DFT results

HSE06 predicts that CsRbAu2SSe (space group Amm2) has a theoretical min. direct gap of 2.320 eV and a hole conductivity effective mass (directional harmonic mean) of 0.461 mₑ.
LAK gives Ni2PtTiSi4 (space group Pm) (-3% [001] uniaxial strain) a near-Fermi-level density of states (DOS, window half-width ≈ 0.2 eV) of 0.497 states/eV per atom.
As measured, Sn (I41/amd) has a volume of 27.06 Å³/atom (298 K, diffraction). CHGNet 0.3.0 (machine-learned potential) predicts that beta-Sn (space group I41/amd) has a cell volume per atom of 30 A^3/atom.
r²SCAN gives Ni4PdPt3 (space group Pmm2) (remark: doubtful) an E_form of 0.0 eV per atom.
r²SCAN predicts that CuFeS2 (copper iron disulfide) (space group I-4) (+3% [001] uniaxial strain) has a net spin moment of 0.0 μB per atom.
HSEsol gives SnSc6Te10 (space group R-3m) a theoretical E_gap of 0.6 eV.
PET-OMAD-S (machine-learned potential) predicts that CdPt2Sc (space group P4/mmm) (at 5 GPa) has a cell volume per atom of 16 A^3/atom.
Experimentally, Sb2O3 (Fd-3m) at ambient pressure has a volume of 17.10 Å³/atom (diffraction). PET-OMat-S (machine-learned potential) predicts that Sb2O3 (space group P63mc) (at 4 GPa) has a cell volume per atom of 14 A^3/atom.
In the lab, C14H14Cl2N2O4Pt (C2/c) at ambient pressure shows a volume of 10.99 Å³/atom (150 K, diffraction). HSE06+D3 predicts that C14H14Cl2N2O4Pt (space group C2/c) (at 3 GPa) has a cell volume per atom of 9 A^3/atom.
PBEsol predicts that IrNiRu4Ta2 (space group P4/mmm) has a theoretical E_gap of 0.0 eV.
In the lab, AuKPSe3 (C2/m) shows a = 12.289, b = 7.21, c = 8.107 Å (single crystal, 298 K, single-crystal X-ray diffraction, on the paper's own axes). HSE06 predicts that AuKPSe3 (space group C2/m) has a unit cell dimension a of 12.50 Å, a b-axis length of 7.383 Å, a c-axis length of 8.169 Å, a theoretical density of 4.866 g/cm3, a mean nearest-neighbour distance of 2.435 Å and a conventional unit-cell parameter β of 114.1 deg.
As measured, unstrained Cu2USi2 (I4/mmm) has a band gap of 0 eV (a metal, no gap). HSE06 gives Cu2USi2 (space group P4/nmm) ((100) plane strained biaxially by +3%) a theoretical E_gap of 0.0 eV.
MACE-MPA-0 (machine-learned potential) gives Mn2CoAl (space group F-43m) (-1.5% biaxial strain in the (110) plane) a cell volume per atom of 11 A^3/atom.
HSE06 gives ordered ZnSe0.25Te0.5S0.25 (space group Cm) (+0.8% [001] uniaxial strain) a maximum first-shell Zn–neighbour separation r_max of 2.670 Å and an average transverse strain of -0.215 %.
r²SCAN gives Rb2MnF4 (space group I4/mmm) a Hill-averaged shear modulus G_H of 19.01 GPa, an isotropic Young's modulus in the Voigt–Reuss–Hill (VRH) scheme of 50.13 GPa, a C11 of 83.58 GPa, a C12 of 25.99 GPa, a C13 of 28.19 GPa and a C33 of 82.30 GPa.
TPSS gives Pb2SnZn2Se5 (space group I4mm) (remark: doubtful: it includes the strain energy of another functional's geometry) an E_form of -0.4 eV per atom.